{"compound": "AgBiOS", "space_group": "Pcca", "method": "HSE06 hybrid DFT", "theoretical band gap [eV]": 2.01, "measured": "AgBiOS (tetragonal ZrSiCuAs type, P4/nmm): band gap 1.5 eV (powder, diffuse reflectance UV-Vis)"}
{"compound": "N1 Sb1 Sm2", "space_group": "P4/nmm", "method": "the free ion's multiplets", "effective magnetic moment of the free f ion at 300 K [Bohr magnetons]": 1.6}
{"compound": "MnVMoO6", "space_group": "Pc", "method": "r2SCAN meta-GGA", "theoretical band gap [eV]": 0.00}
{"compound": "Ba3 Ge2 N2", "space_group": "P21/m", "method": "GGA-PBE", "magnetic moment per atom [μB per atom]": 0.00}
{"compound": "Ca1 O10 U3", "space_group": "P-1", "method": "r2SCAN meta-GGA", "mass density [g cm⁻³]": 6.85, "atomization energy per atom [eV per atom]": 6.66}
{"compound": "BaCoF4", "space_group": "Cmc21", "method": "r2SCAN meta-GGA", "maximum local magnetic moment [Bohr magnetons]": 2.54, "μ_0M_s [T]": 0.00, "energy by which FM order is favored over the best competing order [meV per magnetic atom]": -46, "measured": "ordered moment 3.4 μB (for Co, 4.7 K)"}
{"compound": "Cu1 In2 Zr6", "space_group": "P-62m", "method": "r2SCAN meta-GGA", "mass density [g cm⁻³]": 7.09, "atomization energy per atom [eV per atom]": 4.99, "density of states at the Fermi level [per eV per atom]": 1.041}
{"compound": "NiAs-type manganese telluride", "method": "HSE06 hybrid DFT", "theoretical band gap [eV]": 1.35, "measured": "band gap 1.27 eV"}